rhombohedral O3V2 (+2% biaxial strain in (11-20), no Poisson relaxation) was studied in DFT-r2SCAN (remark: doubtful), where its lowest zone-center optical phonon frequency (negative if imaginary) equals -272.4 cm^-1. Within MACE-MPA-0 (machine-learned potential), Ge4ScZr in F-43m is found to have a lowest zone-center optical phonon frequency (negative if imaginary) of 15.79 cm^-1. Within DFT-PBEsol, HgPbS2 in Cm is found to have a lowest zone-center optical phonon frequency (negative if imaginary) of 19.58 cm^-1. C2NbTi in R3m was studied in DFT-PBEsol, where its lowest zone-center optical phonon frequency (negative if imaginary) equals 200.8 cm^-1. Within HSE06+D3(BJ), NbS2Se2Sn in P-3m1 ((0001) in-plane biaxial strain of -2.4%) is found to have a lowest zone-center optical phonon frequency (negative if imaginary) of 37.18 cm^-1. Within r2SCAN+D3(BJ)-ATM, MgIn2GeN4 in I-42m is found to have a lowest zone-center optical phonon frequency (negative if imaginary) of 143.3 cm^-1. tetragonal PbTiO3 in P4mm (+2% biaxial strain in the (100) plane) was studied in DFT-PBEsol, where its lowest zone-center optical phonon frequency (negative if imaginary) equals 92.43 cm^-1, its orientation-averaged phonon thermal conductivity at 300 K equals 4.379 W m-1 K-1, its in-plane (⊥ c) lattice thermal conductivity at 300 K equals 5.130 W m-1 K-1, its κ_ph ∥ c at 300 K equals 2.877 W m-1 K-1 and its mean phonon thermal conductivity κ_ph at 300 K, excluding phonon-isotope scattering equals 4.388 W m-1 K-1. As measured, unstrained PbTiO3 (P4mm) has a thermal conductivity of 5.03 W/(m K) (300 K) and a thermal conductivity of 2 W/(m K) (single crystal). Al3Co in P6_3/mmc was studied in DFT-PBEsol, where its lowest zone-center optical phonon frequency (negative if imaginary) equals 121.9 cm^-1. Within DFT-r2SCAN, AgAuBi2In2 in F222 is found to have a lowest zone-center optical phonon frequency (negative if imaginary) of 23.31 cm^-1. Within DFT-PBEsol, BCaNi3 in P4mm (constrained to the CaPt3B lattice) (remark: doubtful: a control may not isolate what it is meant to, or may not be quite as described) is found to have a lowest zone-center optical phonon frequency (negative if imaginary) of 110.2 cm^-1. white tin (Sn) was studied in GFN1-xTB (tight binding), where its lowest zone-center optical phonon frequency (negative if imaginary) equals -53.06 cm^-1. Within MACE-MPA-0 (machine-learned potential), Ge2Pb in Imm2 is found to have a lowest zone-center optical phonon frequency (negative if imaginary) of 42.25 cm^-1. S6Sn2Ti in P-31m was studied in HSE06+D3(BJ), where its lowest zone-center optical phonon frequency (negative if imaginary) equals -46.80 cm^-1. Within DFT-PBEsol, AlPSe3Te in P1 is found to have a lowest zone-center optical phonon frequency (negative if imaginary) of 47.89 cm^-1. Within DFT-PBEsol, PbSiSnSr2 in Pm (constrained to the Sr2SnSiGe lattice) is found to have a lowest zone-center optical phonon frequency (negative if imaginary) of 46.89 cm^-1. Al2Ta3Zr in Fmm2 was studied in DFT-PBEsol, where its lowest zone-center optical phonon frequency (negative if imaginary) equals 76.00 cm^-1.